ZrNi2O5 (space group P1, #1) by r2SCAN+U → maximum local magnetic moment 1.58 μ_B, saturation magnetization 0.28 T, ferromagnetic stabilization energy relative to the lowest competing magnetic order 20 meV per magnetic atom
Al2Ni9Fe (space group P-3m1, #164) by r2SCAN → modulus of rigidity (G) 108 GPa, E 275 GPa
BiCrBPTe6 (space group R3) by r2SCAN+rVV10 → computed minimum vertical gap between the valence and conduction bands 0.99 eV
TiMnCoO4 (space group Imma, #74) by r2SCAN+U → volume per atom 11.3 Å³/atom
Cs4GeO3N2H4 (space group P2_1/c, #14) by r2SCAN → computed energy band gap 3.03 eV
scandium(III) telluride (space group C2/m, #12) by a learned potential, on a structure that the potential relaxed and DFT didn't → equilibrium volume V_0 from ML force field relaxation only (no DFT relaxation) 29.14 Å³/atom, energy of formation ΔE_f from a machine-learned interatomic potential at the geometry optimized with that potential rather than DFT -1.375 eV per atom, machine-learned force field energy above the hull of competing phases (MLFF-optimised geometry, not optimised by DFT) 38 meV per atom [expt.: Sc2Te3 (Fddd): volume = 29.41 Å³/atom (298 K, diffraction)]
TiMnLa2O6 (space group P2_1/c, #14) by r2SCAN+U → maximum local magnetic moment 4.18 μ_B, saturation magnetization 0.00 T, ferromagnetic stabilization energy relative to the lowest competing magnetic order -3 meV per magnetic atom
TiPtYTe5 (space group P-3m1, #164) by r2SCAN+rVV10 → density 7.08 g/cc, E_hull (compound itself excluded from the hull) 91 meV per atom, cohesive energy E_c 4.37 eV per atom, electronic DOS g(E_F) 0.27 per eV per atom
RuV2O7 (space group C2/m) by r2SCAN+rVV10 → maximum local magnetic moment 0.39 μ_B, saturation magnetization 0.00 T, ferromagnetic stabilization energy relative to the lowest competing magnetic order -44 meV per magnetic atom
La2GeTe4 (space group Cmcm, #63) by r2SCAN+rVV10 → density 6.68 g/cc, E_hull (compound itself excluded from the hull) 71 meV per atom, cohesive energy E_c 4.56 eV per atom, electronic DOS g(E_F) 0.20 per eV per atom
BiRaO3 (space group I4/m, #87) by AFQMC on cohesion (with the RPA's size correction) → AFQMC cohesive energy 4.41 eV per atom, relative correlation contribution to the cohesive energy 57 %
MgPbO3 (space group R3c, #161) by HSE06 → computed minimum vertical gap between the valence and conduction bands 2.10 eV
Sc4As2S3 (space group P-1, #2) by r2SCAN+rVV10 → volume per atom 20.9 Å³/atom
ZnTc3WTaHf2 (space group P4mm, #99) by r2SCAN → density 13.63 g/cc, E_hull (compound itself excluded from the hull) 68 meV per atom, cohesive energy E_c 6.48 eV per atom, electronic DOS g(E_F) 0.33 per eV per atom
Zn2AuInO4 (space group R3m), (11-23) surface by r2SCAN → surface energy per unit area 1.22 J/m2
B4O5S (space group P1, #1) by r2SCAN+rVV10 → ΔE_f -2.16 eV per atom